Task: estimate the DD-RSH-CAM result for UCs2O2Cl4 (space group #12) ((001) biaxial strain, ε = +0.75%).
Answer: calculated E_g 7.09 eV

Task: estimate the HSE06+D3(BJ) result for Al2ScB5N8 (space group #156).
Answer: calculated E_g 0.00 eV

Q: What does HSE give for HfZr4In (space group Cmmm)?
A: The calculated E_g is 0.00 eV.

When In3Se4 (phase not stated) is measured, the optical gap is 0.55 eV (approximate, self-doped n-type).
Task: estimate the HSE06+D3(BJ) result for In3Se4 (space group R-3m) (at 3 GPa).
Answer: calculated E_g 0.00 eV

Task: estimate the GGA-PBEsol result for AlIn2P2As (space group #8) (with the lattice vectors of In2GaP2As).
Answer: calculated E_g 0.88 eV

Q: What does r²SCANh give for C12H12S4 (space group #14) (external pressure of 1 GPa)?
A: The calculated E_g is 2.12 eV.

Q: What does HSE give for SnCoAg2S4 (space group #82) ((001) biaxial strain, ε = +1%)?
A: The calculated E_g is 2.02 eV.

Q: What does DFT-LDA give for ordered Sc0.125Al0.75Ga0.125N (space group #156)?
A: The calculated E_g is 2.64 eV.

Q: What does r²SCANh give for FeRbF6 (space group #166) (magnetic ordering: UUD)?
A: The calculated E_g is 3.17 eV.

Task: estimate the mBEEF result for InAg2Gd (space group #221).
Answer: calculated E_g 0.00 eV

Q: What does HSE06+D3 give for C5H4O3 (space group #14) (external pressure of 2 GPa)?
A: The calculated E_g is 4.53 eV.

In experiments on SnCo (P6/mmm), the band gap is 0 eV (metallic, no gap).
Task: estimate the HSE result for SnCo (space group #221).
Answer: calculated E_g 0.00 eV